First-principles data

Formula  Space group  System  Method  Remark  Result  expt.
CsK2I3  P-3m1  -  vdW-DF2  without LO-TO splitting  top optical phonon 123 cm⁻¹  -
KBeSb  P63/mmc  -  r²SCAN  -  volume 28 Å³ per atom  -
monoclinic magnesium lanthanum zirconium oxide MgLa₂ZrO₆  C2/m  -  rVV10  doubtful  mean electron mass 2.37 electron masses  -
monoclinic Rb₂HfBr₄I₂  C2/m  [010] axis strained uniaxially by -1.2%  PET-OMat-S (machine-learned potential)  -  energy relative to the unstrained cell 0.194 meV/atom; uniaxial stress, positive in tension -0.133 GPa  -
tetragonal intermetallic ZrCuAg₂  I4/mmm  -  r²SCAN  -  volume 17 Å³ per atom  -
Sn2TeSe6  P-31m  -  PBEsol+D3(BJ)  -  highest zone-centre vibration of the computed cell 242.6 cm⁻¹  -
PbZn3Se3Te  Pmm2  -  GGA-PBEsol  doubtful  mean electronic relative permittivity 8.759; long-wavelength refractive index (mean over directions) 2.960  -
Y4Te3SeS3  C2  -  r²SCAN  -  hole mass (harmonic mean over directions) 0.645 m_e; highest zone-centre vibration of the computed cell 312.3 cm⁻¹  -
monoclinic Ca₂O₂Cl₃  C2/m  uniaxial strain ∥ [100]: -3%, transverse dimensions constant  HSE  -  density of states within about 0.2 eV of the Fermi level 0.302 states/eV per atom  -
cubic intermetallic MnRhPtGa  F4̄3m  -  r²SCAN  -  density 12.36 g/cm³; mean distance to the nearest neighbour 2.642 Å; lattice constant a 6.101 Å; mean distance from the Ga site to its 8 nearest neighbours 2.642 Å  -
Cd2Zn  C2/m  on the lattice of Au2Zn  GGA-PBEsol  -  mean distance to the nearest neighbour 2.703 Å; mean distance from the Cd site to its 12 nearest neighbours 2.855 Å  -
Ni3In2Se2  R-3m  -  HSE  -  density of states within about 0.2 eV of the Fermi level 0.246 states/eV per atom  -
monoclinic rubidium strontium cadmium sulfide Rb₂SrCd₂S₄  C2/m  (001) biaxial strain, ε = -2%  PET-OMAD-S (machine-learned potential)  -  volume 27 Å³ per atom  -
monoclinic Pb₃Zn₂STe₄  Cm  -  PET-MAD-S 1.6 (machine-learned potential)  without LO-TO splitting  top optical phonon 276 cm⁻¹  -
cubic intermetallic MgLuPdAg  F4̄3m  -  SevenNet-0 (machine-learned potential)  -  shear modulus (Hill average) 15.10 GPa; Young's modulus (Hill average) 42.49 GPa; Poisson's ratio (Hill average) 0.407; longitudinal speed of sound in a polycrystal 3.310 km/s; transverse speed of sound in a polycrystal 1.312 km/s; elastic Debye temperature 164.2 K  -
rhombohedral intermetallic Ba₂RhPd  R3m  [11̄00] axis strained uniaxially by +1.5%  GGA-PBEsol  -  lowest optical phonon at the zone centre (negative if imaginary) 49.77 cm⁻¹  -
CdBeSe2  I-42d  -  AK13  -  hole mass (harmonic mean over directions) 0.640 m_e  -
tetragonal intermetallic Ru₂Ni₃Ag  P4/mmm  constrained to the Fe₂Ni₃Ag lattice  GGA-PBEsol  -  calculated band gap 0.0 eV  -
trigonal TiPtSe₃Te  P3m1  -  HSE06+D3(BJ)  without LO-TO splitting  top optical phonon 312 cm⁻¹  -
H6O2ICl  R3m  -  optB88-vdW  doubtful: it relaxed to a cell whose proportions differ from the given one's by over 8%  volume 13 Å³ per atom  -
cubic magnesium copper phosphide MgCuP  F4̄3m  -  GGA-PBEsol  doubtful  static permittivity 18  -
triclinic Au₂In₂Te₃Se  P1  -  r²SCAN  doubtful  mean electronic relative permittivity 9.900; long-wavelength refractive index (mean over directions) 3.146  -
tetragonal intermetallic LaRhGa₆  P4/mmm  -  r²SCAN  -  volume 19 Å³ per atom  -
tetragonal ordered Sr₀.₅Ca₀.₅O  P4/mmm  -  AFQMC  -  cohesive energy 5.313 eV/atom  -
tetragonal intermetallic Zr₃Mn₂Pd  P4/mmm  -  GGA-PBEsol  without LO-TO splitting  top optical phonon 255 cm⁻¹  -
cubic intermetallic CaAg₂In  Fm3̄m  at 4.5 GPa  PET-MAD-S 1.6 (machine-learned potential)  -  lowest optical phonon at the zone centre (negative if imaginary) 88.85 cm⁻¹  -
tetragonal intermetallic Zr₂CoAl₈  P4/mmm  -  r²SCAN  -  resistivity from phonons at 300 K (in the basal plane) 11.33 μΩ cm; resistivity from phonons at 300 K (along c) 33.22 μΩ cm; electron-phonon coupling constant λ 0.277; electrons' mean free path at 300 K 13.79 nm  -
orthorhombic ordered Ba₀.₅Sr₀.₅Al₂  Imm2  -  r²SCAN+D3(BJ)+SOC  -  density of states within about 0.2 eV of the Fermi level 0.126 states/eV per atom  -
trigonal AcF₂I  P3̄m1  [11̄00] axis strained uniaxially by -2.4%  rVV10  -  energy relative to the unstrained cell 3.846 meV/atom; uniaxial stress, positive in tension -2.151 GPa  -
4H-stannic sulfide  -  at 2 GPa  DD-RSH-CAM  -  calculated band gap 2.1 eV  SnS2 (4-layer polytype, P63mc) at ambient pressure: band gap = 2.22 eV (optical absorption)
trigonal titanium tin oxide Ti₂SnO₆  P3̄1m  -  HSE  -  lattice constant a 4.996 Å; lattice constant c 4.440 Å; density 5.370 g/cm³; mean distance to the nearest neighbour 1.958 Å  -
Ga5Sc3N8  P3m1  on the lattice of Ga5Al3N8  GGA-PBEsol  without LO-TO splitting  top optical phonon 819 cm⁻¹  -